Task: estimate the PET-OMAD-S (machine-learned potential) result for CuSbS2 (R3m).
Answer: ΔHf -0.06 eV per atom
In the lab, CuSbS2 (Pnma) shows a formation enthalpy of -127 kJ/mol (at 298 K, by electromotive force measurements).

Q: What does GGA-PBE give for ZrIr2 (Fd-3m)?
A: The ΔHf is -0.70 eV per atom.

Q: What does AM05 give for cubic NaAsF6 (Fm-3m) (on the lattice of NaPF6) (remark: doubtful)?
A: The hole effective mass (harmonic mean over directions) is 4.410 m_e.

Q: What does GGA-PBE give for TiMo (Cmmm) (+2.4% [100]/[010] shear strain)?
A: The average DOS within approximately ±0.2 eV of the Fermi level is 1.225 states/eV per atom, the average Fermi velocity is 4.335 10⁵ m/s, the strain energy is 1.330 meV per atom and the shear stress σs is 1.177 GPa.

Q: What does GGA-PBEsol give for In2AlP3 (I-4m2)?
A: The theoretical smallest valence-to-conduction band gap at the same k-point is 1.340 eV.

Task: estimate the GGA-PBEsol result for Ta3Nb2C5 (R-3m) ((0001) plane strained biaxially by +1%).
Answer: average volume per atom 11.1 A^3/atom

Task: estimate the GGA-PBE result for Hg3SeTe2 (P3m1).
Answer: B0 36 GPa

Task: estimate the GGA-PBEsol result for PbZnTe2 (I4/mcm) (at 2 GPa).
Answer: average volume per atom 26.0 A^3/atom

Task: estimate the PET-OMat-S (machine-learned potential) result for RuNiCu2Al4 (Pmmm).
Answer: average volume per atom 13.0 A^3/atom

Q: What does PET-OMat-S (machine-learned potential) give for Ba3SrNb2O9 (P6_3/mmc) (ε_[1-100] = -1.5%, uniaxial)?
A: The strain energy is 1.419 meV per atom and the axial stress under uniaxial loading (tensile positive) is -1.774 GPa.

Q: What does PET-OMAD-S (machine-learned potential) give for Si6C5Ge (Cm) (-4.5% biaxial strain in the (010) plane)?
A: The strain energy is 68.28 meV per atom and the average in-plane stress (σxx + σyy)/2 (tensile > 0) is -21.11 GPa.

Q: What does GGA-PBEsol give for h-BN (P63/mmc) (remark: doubtful)?
A: The hole effective mass (harmonic mean over directions) is 0.920 m_e.